Hf2CN (Pmma), lattice parameters set to Nb2CN values | hybrid DFT (HSE06) | calculated band gap: 0.00 eV
PbCd5Se6 (lead cadmium selenide) (C2/m), lattice parameters set to PbSn5Se6 values | hybrid DFT (HSE06) (remark: doubtful: a control may not isolate what it is meant to, or may not be quite as described) | calculated band gap: 1.30 eV
NaLi2YP2 (P-3m1) | mBEEF | calculated band gap: 0.99 eV
NaH2N (P21/m) | TPSSh | calculated band gap: 3.07 eV
Zn2GeO4 (zinc germanate) (Pbam), lattice parameters set to Zn2SiO4 values | DD-RSH-CAM | calculated band gap: 5.63 eV; vs measured: unstrained Zn2GeO4 (R-3): band gap 4.4 eV (powder, diffuse reflectance)
GaAl3AsSb3 (R3m), ε_[1-100] = -1.5%, uniaxial | PBEsol0 | calculated band gap: 1.45 eV
LiCuAl2Se4 (I-4) | hybrid DFT (HSE06) | calculated band gap: 3.00 eV
SiO2 (silica) (P6322), under uniaxial strain of +2.4% in the [0001] direction, other dimensions fixed | AM05 | calculated band gap: 5.75 eV; vs measured: unstrained SiO2 (phase not stated): band gap 9.0 eV (300 K)
Ba2AuBi intermetallic (Fm-3m) | hybrid DFT (HSE06) | calculated band gap: 0.78 eV
Al3As2Sb (P3m1), at 1 GPa | DFT (PBEsol) | calculated band gap: 0.37 eV
TaOsP (P-62m) | HSEsol | calculated band gap: 0.00 eV
WNbMoAl intermetallic (P4mm) | HSEsol | calculated band gap: 0.00 eV
Cs4PdPtH4 (Cmmm) | DFT (LDA) | calculated band gap: 1.15 eV
GeSiC (Imm2), ε_[100] = -1.5%, uniaxial | WC | calculated band gap: 0.00 eV
RbBrF2 (R-3m) | DFT (PBEsol) | calculated band gap: 2.80 eV
CdBe2S2Se (Imm2), ε_[100] = +1.6%, uniaxial | DFT (PBEsol) | calculated band gap: 1.81 eV
CdMnSe2 (cadmium manganese selenide) (Pmm2) | GW (G0W0@HSE06) (remark: not the ground state) | calculated band gap: 1.50 eV
Mg3Zr2 intermetallic (R-3m) | HISS | calculated band gap: 0.00 eV
beta-Ga2O3 (C2/m) | DFT (r2SCAN) | calculated band gap: 2.92 eV; vs measured: band gap 4.9 eV (bulk)
Sr2NF (strontium nitride fluoride) (Fd-3m) | DFT (LDA) | calculated band gap: 1.38 eV
Mg3Zn2O5 (R-3m), +0.8% biaxial strain in the (0001) plane | hybrid DFT (HSE06) | calculated band gap: 4.64 eV
Pb5S4Te (R-3m), +2% biaxial strain in the (11-20) plane | r2SCAN+rVV10 | calculated band gap: 0.57 eV
inverse spinel cadmium stannate (Imma) | DFT (r2SCAN) | calculated band gap: 0.85 eV
MgZnHfTiN4 (P2/m), +2.4% equibiaxial strain in (001) | B1WC | calculated band gap: 1.82 eV